With rev-vdW-DF2, we obtain for the (100) surface of Sr2ZrSnO6 (space group P4/mbm) (8.7 Å film) a calculated direct band gap of 2.019 eV.
With LDA+U, we obtain for FeAs4 (space group C2/c) a calculated direct band gap of 0.682 eV.
Calculations on a (11-20) film of CdS (about 8 Å thick, with Se for the outermost S) with DFT (LDA) yield a calculated direct band gap of 1.601 eV.
With B3LYP, we obtain for titanium dioxide (space group Pnma, no. 62) a calculated direct band gap of 5.023 eV. Experimentally, TiO2 (anatase, I41/amd) has a smallest direct gap of 3.5 eV.
With DFT (LDA), we obtain for the (010) face of In$_{2}$Al$_{2}$N$_{3}$As (space group Cm, no. 8) (film thickness 5.3 Å) a calculated direct band gap of 0.558 eV.
Calculations on the (10$\bar{1}$0) face of wurtzite zinc sulfide (film thickness 13.1 Å) with DFT-PBEsol yield a calculated direct band gap of 2.224 eV. In experiments on bulk ZnS (2H, P63mc), the band gap is 3.91 eV (2 K, gap at Gamma).
Calculations on Mo2Se3Te (space group Pmc21) with HSE06@PBE yield a calculated direct band gap of 1.334 eV. When Mo2Se3Te (alloy, P63/mmc) is measured, the optical gap is 1.42 eV (1 layer, photoluminescence peak).
With HSE06@PBE, we obtain for AlGaN2 (space group Pca21) a calculated direct band gap of 4.127 eV.
With DFT-PBE, we obtain for the (100) surface of HfTiO4 (space group P-421m) (7.0 Å film) a calculated direct band gap of 2.738 eV.
With DFT-HSE06, we obtain for the (11-20) surface of InGaP2 (space group P3m1) (8.1 Å film) a calculated direct band gap of 2.434 eV. When bulk Ga0.5In0.5P (alloy, F-43m) is measured, the band gap is 1.9 eV (298 K, direct, random alloy (disordered Ga/In)).
With HSE06@PBE, we obtain for the (110) face of cubic boron arsenide (film thickness 11.8 Å) a calculated direct band gap of 2.082 eV. Experiment gives bulk BAs (zinc blende, F-43m) a smallest direct gap of 4.12 eV (300 K, spectroscopic ellipsometry).
Calculations on a sheet of WTeS (space group C2/m) (2 layers) with HSE06@PBE yield a calculated direct band gap of 1.573 eV.